Crystal  Space group  System  Theory  Remark  Volume [Å³/atom]  experimental value
Fe2Ni  I4/mmm  -  MACE-MPA-0 (machine-learned potential)  -  12  -
cubic PbTiO3  Pm-3m  -  GGA-PBE  -  12  PbTiO3 (P4mm): volume 12.66 Å³/atom (90 K, diffraction)
scandium orthotantalate (ScTaO4)  Cmc2_1  at 10 GPa  MACE-MPA-0 (machine-learned potential)  -  12  -
Sr2RuO2S2  I4/mmm  -  GGA-PBEsol  -  17  -
Ge2Si3O10  C2  +0.5% biaxial strain in the (001) plane  rigid-ion Morse (force field)  -  24  -
NiMnH4  Cmmm  -  GGA-PBE  -  7  -
Ga5InS6  Cm  -  r2SCAN+D3(BJ)  -  22  -
HfZrO4  P4/mmm  -  GGA-PBEsol  -  11  -
ordered TiTa0.5Nb0.5Ru2  P4/mmm  +2% biaxial strain in the (001) plane  GGA-PBEsol  -  15  -
InB2P3  R3  -  MACE-MPA-0+D3(BJ) (machine-learned potential)  -  15  -
SnC7  Cm  -  GGA-PBEsol  -  10  -
ordered Cd0.25Mg0.75O  Pm  -  GGA-PBEsol  -  13  -
Ruddlesden–Popper Nb2SrLi2O7  I4/mmm  -2% biaxial strain in the (001) plane  GGA-PBE  -  12  unstrained Nb2SrLi2O7 (I4/mmm): volume 11.76 Å³/atom (diffraction)
ordered Mg0.5Zn0.5Se  P6_3mc  P3m1 order with 50% unlike pairs  MACE-MPA-0+D3(BJ) (machine-learned potential)  -  24  -
wurtzite gallium(III) antimonide  -  -2% biaxial strain in the (10-10) plane  r²SCAN  -  28  -
ordered Na0.5Li0.5AlO2  C222_1  -  optB88-vdW  -  12  -
NbTiCN  R3m  -  revTPSS  -  10  -
Ni2MnCrAs2  P-62m  -  GGA-PBEsol  -  13  -
TaWO4  I-4m2  at 12 GPa, started as F222  MACE-MPA-0 (machine-learned potential)  -  12  -
SiO2  P6222  -2.4% biaxial strain in the (10-10) plane  rigid-ion Morse (force field)  -  14  unstrained SiO2 (P6222): volume 13.23 Å³/atom (diffraction)
NbTa5N6  P-6  +2.4% uniaxial strain along [11-20]  GGA-PBEsol  -  11  -
Ni3CoSi4  Pm  -  GGA-PBE  -  12  -
MgGaAlO4  R3m  -  GGA-PBE  -  11  -
TiTa2NbN4  P2/m  at 1.5 GPa  GGA-PBEsol  -  10  -
MoTaC2  R-3m  -  GGA-PBEsol  -  11  -
InGa2SbBi2  P3m1  -  r2SCAN+D3(BJ)  -  33  -
Mo3TiS8  P-6m2  -  GFN1-xTB (tight binding)  doubtful: it relaxed to a cell whose proportions differ from the given one's by over 8%  18  -
CaCdF4  P4/mmm  -0.8% biaxial strain in the (100) plane  PET-OMAD-S+D3(BJ) (machine-learned potential)  -  13  -
thiospinel Co2ZnS4  -  -1.2% biaxial strain in the (110) plane  GGA-PBEsol  -  15  -
VTa3  P2/m  +1.6% biaxial strain in the (001) plane  GGA-PBEsol  -  17  -
elemental silicon (Si)  Ia-3  -  PET-OMat-S (machine-learned potential)  -  18  volume 18.26 Å³/atom (diffraction)
Li4AgF5  C2/m  -0.75% biaxial strain in the (001) plane  GGA-PBE  -  10  -